Simulation summary

* O₆Sc₃Y in R-3: DFT-PBEsol bulk modulus B_0 144 GPa
* AuCaIr in Imma: PET-OMat-S (machine-learned potential) bulk modulus B_0 114 GPa
* Li₂RaSe₄Si in I-42m, using the Li₂RaGeSe₄ cell parameters: PET-MAD-S 1.6 (machine-learned potential) bulk modulus B_0 31 GPa
* Cd₂S₅SeZn₄ in P3m1: Stillinger-Weber (force field) bulk modulus B_0 81 GPa
* LiO₆Pb₂Ru in R3: MACE-MPA-0 (machine-learned potential) (remark: doubtful: it relaxed to a cell whose proportions differ from the given one's by over 8%) bulk modulus B_0 38 GPa
* KHF2 in R-3m: DFT-r2SCAN bulk modulus B_0 26 GPa [measured: KHF2 (I4/mcm): bulk modulus 25.1 GPa (powder)]
* VTl2F4 in I4/mmm: PET-OMat-S (machine-learned potential) bulk modulus B_0 41 GPa
* AsNO in I2₁2₁2₁, using the PNO cell parameters: DFT (LDA) bulk modulus B_0 69 GPa
* Ag₈Ga in I4/mmm: DFT-PBEsol bulk modulus B_0 116 GPa
* Co₃FeMnNi₃ in Amm2: PET-OMat-S (machine-learned potential) bulk modulus B_0 168 GPa
* CrHf₂Ni in P4/mmm: DFT-r2SCAN bulk modulus B_0 137 GPa
* CrRu8 in I4/mmm: DFT-r2SCAN bulk modulus B_0 325 GPa